Calculated properties

With DFT-PBEsol, we obtain for orthorhombic Na3 Se4 V1 in Immm (remark: doubtful) a reciprocal of the direction-averaged inverse hole effective mass of 3.875 m0. Experiment gives Co0.25Pt0.75 (Pm-3m) a saturation moment per atom of 0.61 μB. With optPBE-vdW, we obtain for CoPt3 in Cmmm a magnetization M of 0.70 μ_B/atom. Calculations on BaYPt4 in F-43m with WC yield a ΔH_f of -0.86 eV per atom. With EAM (force field), we obtain for tetragonal Ag1 Cu5 Ni2 in I4/mmm a Voigt–Reuss–Hill shear modulus of 34.51 GPa, a Hill-averaged Young's modulus of 94.19 GPa, an elastic stiffness c11 of 137.9 GPa, an elastic stiffness c12 of 109.0 GPa, an elastic stiffness c13 of 100.5 GPa and an elastic stiffness c33 of 146.9 GPa. Calculations on tetragonal Na2 Se4 Si1 Zn1 in I-42m with PET-MAD-S 1.6 (machine-learned potential) yield a B_0 of 37 GPa. Calculations on Nb4W2Mo3 in P-3m1 (-1% biaxial strain in the (0001) plane) with DFT (r2SCAN) yield a cell parameter a of 4.498 Å, a lattice constant c of 8.489 Å, a mass density of 11.47 g/cc, an average nearest-neighbour interatomic distance of 2.744 Å, a shortest W nearest-neighbour distance of 2.737 Å and a distance from tungsten to the furthest atom in its first coordination sphere of 2.867 Å. Calculations on trigonal Ba1 Mn1 O6 Os1 in P312 (biaxial ε_∥ = -4.5%, (0001) plane) with DFT (r2SCAN) yield a maximum local spin moment of 2.793 μ_B, a strain energy per atom of 47.34 meV atom⁻¹ and a ⟨σ_∥⟩ (tension positive) of -11.75 GPa. With GLLB-SC, we obtain for 1T-platinum disulfide (remark: doubtful) a reciprocal of the direction-averaged inverse hole effective mass of 0.606 m0. Calculations on Fe3CoMnNi in P4mm (+0.8% biaxial strain in the (001) plane) with rMS-RPBEl yield a DOS near E_F (about ±0.2 eV) of 1.006 states/eV per atom, an electron spin polarization in an energy window around E_F of -40.17 % and a maximum local spin moment of 2.914 μ_B. Calculations on monoclinic Ca1 Rb2 S4 Zn2 in C2/m with SevenNet-0 (machine-learned potential) yield a B_0 of 27 GPa. With PET-OMat-S (machine-learned potential), we obtain for tetragonal Mn1 Pd2 Ta1 in I4/mmm (remark: not the ground state) a B_0 of 134 GPa. With hybrid DFT (HSE06), we obtain for orthorhombic Cs2 S2 Se1 in Cmc21 (uniaxial [001] strain of -2%) a computed smallest direct gap of 2.244 eV and a reciprocal of the direction-averaged inverse hole effective mass of 3.774 m0. Calculations on orthorhombic N1 Ta3 Zn1 in Cmcm (4 GPa) with DFT-PBEsol yield a DOS near E_F (about ±0.2 eV) of 0.392 states/eV per atom. As measured, unstrained CdSe (phase not stated) has a band gap of 1.74 eV (direct, approximate). Calculations on CdSe in Fm-3m (+1.8% shear strain between [110] and [001]) with rSCAN yield a computed energy gap of 0.00 eV. In the lab, C9H5N (P-1) at ambient pressure shows a volume of 11.57 Å³/atom (173 K, diffraction). With HSE06+D3(BJ), we obtain for triclinic C9H5N in P-1 (0.5 GPa) (remark: doubtful: the cell isn't fully relaxed) a mean atomic volume of 10.6 A^3/atom. With MVS, we obtain for NiAs-type niobium monosulfide in P63/mmc (7.5 GPa) a DOS near E_F (about ±0.2 eV) of 0.640 states/eV per atom and a Fermi velocity averaged over the Fermi surface of 5.435 10⁵ m/s. With DFT (r2SCAN), we obtain for tetragonal Pt3 Ru1 Si4 Zr2 in P-4m2 (20 GPa) a mean atomic volume of 14.7 A^3/atom. Calculations on La3Cu7Pd2 in R-3m with DFT-PBEsol yield a mean atomic volume of 16.8 A^3/atom. Calculations on monoclinic Ag1 Cd1 Sr2 in P21/m with DFT (r2SCAN) yield an avg. NN distance at the Cd site (2 neighbors) of 2.900 Å. Calculations on monoclinic Ge1 Sn1 in C2/m (biaxial ε_∥ = +0.8%, (001) plane) with vdW-DF2 yield a DOS near E_F (about ±0.2 eV) of 0.047 states/eV per atom. Calculations on triclinic C5H10N2O7P2 in P-1 (4 GPa) with rVV10 yield a computed smallest direct gap of 4.664 eV. With DFT (LDA), we obtain for cubic Mg1 Rh2 V1 in Fm-3m a magnetization M of 0.14 μ_B/atom. With SCAN, we obtain for monoclinic Au1 Br4 Tl1 in C2/m (remark: doubtful) a reciprocal of the direction-averaged inverse hole effective mass of 1.274 m0. Calculations on orthorhombic Fe3 Ge4 Ti1 Y2 in C222 (lattice fixed to that of Y2MnFe3Ge4) with DFT-PBEsol yield a magnetization M of 0.28 μ_B/atom.